perovskite YRuO3 by r2SCAN meta-GGA → unit-cell parameter a 5.852 angstrom, b 7.545 angstrom, cell length c 5.176 angstrom, D_calc 6.916 g/cc, average distance from each atom to its closest neighbor 2.079 angstrom, shortest interatomic contact 2.033 angstrom; vs experiment: a = 5.825, b = 7.554, c = 5.209 Å (300 K, synchrotron X-ray powder refinement, on the paper's own axes)
K2NbCl6 (space group No. 128), I-on-Cl substitution (I_Cl) (1-fold site), 1-in-24 replacement by AM05 → DOS within ~0.4 eV of EF 0.806 states/eV per atom
YRh4CuGa2 (space group No. 123), Cd-on-Ga substitution (Cd_Ga) (14-fold site), 1-in-8 replacement by MACE-MPA-0 (machine-learned potential) → substitutional energy 1.03 eV
RuNi2Cu2 (space group No. 166), (10-11)-oriented surface, t_film = 8.8 Å by MACE-MPA-0 (machine-learned potential) → surface energy per unit area 2.00 J/m²
Mg4IrZn (space group I4/mcm), Pt substituting for Ir, 1 in 8 by r2SCAN meta-GGA → unit-cell parameter a 6.446 angstrom, cell length c 11.04 angstrom, average distance from the dopant site to its 10 nearest neighbors 2.723 angstrom, atomic volume change ΔΩ/Ω0 0.241 %
L12 TiPt3, Ce-on-Ti substitution (Ce_Ti), 1-in-8 replacement by r2SCAN meta-GGA → DOS within ~0.4 eV of EF 0.954 states/eV per atom
Sc2NO (space group No. 15), (001)-oriented surface, t_film = 6.7 Å by WC → vacuum work function 1.36 eV
Mg3Y2Co2 (space group No. 65), (100)-oriented surface, t_film = 9.3 Å by HISS → DOS within ~0.2 eV of EF 0.480 states/eV per atom
Sc5AgSe4S4 (space group No. 44) by r2SCAN meta-GGA → mixing energy relative to Sc5AgS8 and Sc5AgSe8 in the F-43m structure 4.135 meV atom⁻¹
YLuO3 (space group No. 8), Ba-on-Lu substitution (Ba_Lu) (site 2 of 3), 1-in-6 replacement by r2SCAN+rVV10 (remark: doubtful: it includes the strain energy of another functional's geometry) → substitutional energy 5.40 eV
Hf2Ge (space group No. 140), Pd-on-Ge substitution (Pd_Ge), with 25% palladium by r2SCAN meta-GGA → unit-cell parameter a 6.609 angstrom, cell length c 5.315 angstrom, average distance from the dopant site to its 10 nearest neighbors 2.811 angstrom, atomic volume change ΔΩ/Ω0 0.799 %
Sc2Co3Al, (10-10) film, about 9 Å thick (on the ordered crystal's own axes), with Ir for the outermost Co by r2SCAN meta-GGA → total magnetic moment per atom 0.48 μB per atom
rock salt LaSb, neutral H in an interstitial position (H_i), calculated in a cell of 32 atoms by HSE06 hybrid DFT → DOS within ~0.4 eV of EF 0.217 states/eV per atom
CdSiSb2 (space group No. 122), vanadium-on-Si substitution, 1-in-8 replacement by r2SCAN meta-GGA (remark: doubtful: the moment doesn't fit the electron count, so bands are partly filled on this k-mesh) → M_tot per cell 1.25 μ_B, maximum site-projected spin moment 1.889 μ_B
K2SCl4Br2 (space group No. 87), (101)-oriented surface, t_film = 22.7 Å by SevenNet-l3i5 (machine-learned potential) → surface energy per unit area 0.02 J/m²
Ba2Pd4ZnAs3 (space group P-4m2), Pt substituting for Pd (site 2 of 3), 1 in 16 by HSE06 hybrid DFT (remark: doubtful: the cells may differ in a second way, such as a distortion that only some of them made, so their differences needn't come from the stated change) → DOS within ~0.4 eV of EF 0.368 states/eV per atom